Relaxed structures from a DFT study of Ge on W's site in WSe2 (P63/mmc)

They can include metastable forms and reference structures, such as a clean host or a free molecule. Learned potentials proposed many of the starting structures, and made any amorphous part.

A periodic cell (GeSe36W17, charge +1, net moment 3 μB), relaxed in DD-RSH-CAM:
54
Lattice="9.9001 0 0 4.95 8.5737 0 0 0 13.1509" pbc="T T T"
Se 1.808 0.831 1.561
Se 5.034 0.941 1.601
Se 3.298 3.809 1.648
Se 9.877 4.011 1.562
Se 8.314 6.709 1.569
Se 11.577 6.751 1.604
Se 6.603 3.788 1.687
Se 4.931 6.673 1.684
Se 8.342 1.004 1.95
Ge 10.302 2.14 3.087
W 3.418 1.862 3.276
W 4.936 4.75 3.315
W 8.21 4.88 3.276
W 11.573 4.886 3.274
W 6.677 7.524 3.274
W 9.914 7.636 3.313
W 6.491 1.886 3.399
W 13.134 7.533 3.395
Se 1.638 0.892 4.848
Se 9.845 3.832 4.849
Se 3.261 3.791 4.924
Se 8.131 0.887 5.045
Se 6.612 3.845 4.97
Se 11.498 6.649 5.049
Se 4.981 6.655 4.97
Se 8.278 6.688 5.005
Se 4.9 0.922 5.058
Se 3.301 1.907 8.194
Se 6.609 1.904 8.191
Se 9.904 1.908 8.195
Se 4.951 4.763 8.193
Se 8.257 4.763 8.196
Se 11.553 4.762 8.193
Se 6.602 7.626 8.196
Se 9.904 7.623 8.198
Se 13.205 7.629 8.191
W 1.659 0.963 9.849
W 4.963 0.963 9.843
W 8.261 0.96 9.845
W 3.309 3.817 9.845
W 6.61 3.816 9.842
W 9.912 3.817 9.849
W 4.958 6.677 9.844
W 8.259 6.676 9.846
W 11.565 6.676 9.843
Se 3.306 1.908 11.499
Se 6.607 1.907 11.501
Se 9.902 1.906 11.503
Se 4.954 4.764 11.498
Se 8.249 4.764 11.497
Se 11.558 4.767 11.499
Se 6.601 7.621 11.498
Se 9.908 7.624 11.494
Se 13.205 7.626 11.501

A periodic cell (GeSe36W17, charge +1, net moment 1 μB), relaxed in DD-RSH-CAM with forces of up to 0.21 eV/Å left:
54
Lattice="9.9001 0 0 4.95 8.5737 0 0 0 13.1509" pbc="T T T"
Se 8.299 6.702 1.521
Se 1.745 0.884 1.649
Se 4.969 0.933 1.576
Se 9.89 3.935 1.648
Se 4.96 6.691 1.649
Se 11.54 6.701 1.577
Se 8.205 0.922 1.678
Se 3.301 3.812 1.659
Se 6.631 3.805 1.652
Ge 9.97 1.953 3.189
W 3.425 1.871 3.287
W 6.5 1.878 3.303
W 4.975 4.775 3.292
W 8.195 4.94 3.286
W 11.584 4.889 3.285
W 6.719 7.484 3.284
W 13.134 7.542 3.301
W 9.891 7.62 3.29
Se 1.706 0.902 4.875
Se 8.213 0.926 4.9
Se 3.296 3.81 4.918
Se 6.634 3.811 4.936
Se 9.886 3.888 4.875
Se 4.968 6.69 4.938
Se 4.954 0.928 5.01
Se 11.53 6.687 5.007
Se 8.296 6.699 5.052
Se 3.308 1.911 8.213
Se 6.613 1.91 8.212
Se 9.911 1.912 8.213
Se 4.96 4.768 8.213
Se 8.262 4.766 8.214
Se 11.56 4.766 8.213
Se 6.609 7.63 8.216
Se 9.912 7.629 8.22
Se 13.212 7.629 8.213
W 1.665 0.965 9.869
W 4.966 0.968 9.866
W 8.268 0.964 9.867
W 3.315 3.821 9.866
W 6.615 3.821 9.866
W 9.917 3.82 9.868
W 4.965 6.678 9.866
W 8.264 6.678 9.866
W 11.57 6.677 9.866
Se 3.31 1.912 11.521
Se 6.612 1.911 11.52
Se 9.911 1.911 11.523
Se 4.96 4.768 11.52
Se 8.259 4.767 11.518
Se 11.562 4.769 11.52
Se 6.609 7.627 11.519
Se 9.913 7.627 11.513
Se 13.211 7.628 11.52

A periodic cell (GeSe36W17, net moment 2 μB), relaxed in HSE06:
54
Lattice="9.9001 0 0 4.95 8.5737 0 0 0 13.1509" pbc="T T T"
Se 4.961 0.928 1.561
Se 8.286 6.695 1.573
Se 11.531 6.698 1.565
Se 1.71 0.907 1.681
Se 8.202 0.925 1.688
Se 3.273 3.798 1.662
Se 6.611 3.813 1.653
Se 9.891 3.894 1.679
Se 4.955 6.672 1.651
W 3.421 1.853 3.284
W 6.483 1.875 3.284
Ge 9.936 1.937 3.286
W 4.941 4.755 3.284
W 8.217 4.883 3.284
W 11.565 4.896 3.284
W 6.679 7.532 3.284
W 13.122 7.534 3.284
W 9.91 7.632 3.284
Se 1.712 0.905 4.889
Se 8.202 0.923 4.881
Se 3.273 3.798 4.906
Se 6.611 3.812 4.915
Se 9.891 3.893 4.89
Se 4.955 6.671 4.918
Se 4.962 0.927 5.007
Se 8.286 6.694 4.996
Se 11.532 6.697 5.003
Se 3.298 1.904 8.21
Se 6.601 1.904 8.209
Se 9.899 1.904 8.209
Se 4.948 4.761 8.21
Se 8.249 4.761 8.21
Se 11.548 4.761 8.209
Se 6.597 7.621 8.211
Se 9.9 7.622 8.215
Se 13.2 7.622 8.209
W 1.653 0.957 9.86
W 4.954 0.96 9.86
W 8.255 0.957 9.86
W 3.302 3.813 9.86
W 6.603 3.813 9.86
W 9.903 3.814 9.86
W 4.953 6.671 9.86
W 8.252 6.671 9.86
W 11.557 6.671 9.859
Se 3.297 1.904 11.51
Se 6.601 1.904 11.51
Se 9.899 1.904 11.511
Se 4.948 4.761 11.509
Se 8.248 4.761 11.508
Se 11.548 4.761 11.509
Se 6.597 7.621 11.509
Se 9.9 7.62 11.504
Se 13.2 7.622 11.51
